crystal; space group; system; measured; theory; remark; result
orthorhombic Zn₂Cd₂MgS₅; Imm2; -; -; PBEsol; -; calculated smallest direct gap 1.620 eV
orthorhombic SnGe₂; Imma; (110) surface, H-terminated 9.9 Å slab; -; HSE06; -; calculated smallest direct gap 1.688 eV
Hf3ZrTiSe10; Cm; sheet, 2 layers; -; HSE06+D3; -; calculated smallest direct gap 0.915 eV
HfPt4S4Se6; C2/m; sheet, 1 layer; -; r2SCAN; -; calculated smallest direct gap 1.436 eV
α-B; R-3m; -; B (amorphous): smallest direct gap = 2.08 eV (298 K, onset of direct absorption, tentative assignment, 0.37 um film, optical absorption); HSE06; -; calculated smallest direct gap 2.512 eV
monoclinic TlCaI₃; P2₁/m; free-standing 2D crystal, number of layers: 2; -; HSE06; -; "calculated smallest direct gap 4.027 eV; hole mass (harmonic mean over directions) 1.312 m_e"
rhombohedral AlFe₄VSi₂; R3̄m; -; -; HSE12s; -; calculated smallest direct gap 1.977 eV
tetragonal In₂AsSb; I4̄2d; (110) surface, film 8.9 angstroms in thickness; InAs0.50Sb0.50 (alloy, zinc blende, F-43m): band gap = 0.11 eV (film, 5 K, magneto-infrared transmission); PBEsol; -; calculated smallest direct gap 0.794 eV
KInTe2; I4/mcm; (100) surface, 12.8 Å film; -; HISS+SOC; -; calculated smallest direct gap 2.190 eV
hexagonal ZnRbP; P6₃/mmc; (112̄0) surface, film 6.1 angstroms in thickness; -; PBEsol; -; calculated smallest direct gap 1.090 eV
rhombohedral ZrAg₂Cl₆; R3̄; -; -; HSE06; -; calculated smallest direct gap 4.240 eV
rhombohedral In₄PSb₃; R3m; (112̄0) surface, film 4.5 angstroms in thickness; -; HSE06; -; calculated smallest direct gap 2.018 eV
monoclinic AlCdCuTe₃; Cm; (010) surface, film 8.7 angstroms in thickness; -; HISS; -; calculated smallest direct gap 2.441 eV
monoclinic CaH₂PbO₂Br₂; Cm; -; -; PBEsol; -; calculated smallest direct gap 3.227 eV
CdGaNO; Pca21; (010) surface, 13.8 Å film; -; r2SCAN; -; calculated smallest direct gap 1.038 eV
tetragonal CdF₂; P4₂/mnm; (110) surface, film 18.1 angstroms in thickness; bulk CdF2 (Fm-3m): smallest direct gap = 8.7 eV; HSEsol+SOC; -; calculated smallest direct gap 4.295 eV
HfGeO4; I41/amd; (110) surface, 11.8 Å film; -; TASK; -; calculated smallest direct gap 5.490 eV
monoclinic TiZrHf₂Se₈; C2/m; free-standing 2D crystal, number of layers: 2; -; rVV10; -; calculated smallest direct gap 0.301 eV
hexagonal NiSrO₃; P6₃mc; (101̄0) surface, film 18.5 angstroms in thickness; -; PBEsol; -; calculated smallest direct gap 1.315 eV
monoclinic HfCu₂S₃; C2/m; (110) surface, film 7.2 angstroms in thickness; -; SOGGA; -; calculated smallest direct gap 1.097 eV
BaO3; Aea2; (010) surface, 10.7 Å film; -; TASK; doubtful; calculated smallest direct gap 3.899 eV
tetragonal VLaO₄; I4₁/a; (001) surface, film 14.8 angstroms in thickness; -; HISS+SOC; -; calculated smallest direct gap 5.348 eV
monoclinic Pb₃S₂Se; C2/c; (010) surface, film 12.7 angstroms in thickness; -; optB86b-vdW; -; calculated smallest direct gap 1.065 eV
TlCO₂H; -; (001) thin film, roughly 9 Å in thickness, outermost O sites occupied by S; -; HISS; -; calculated smallest direct gap 3.546 eV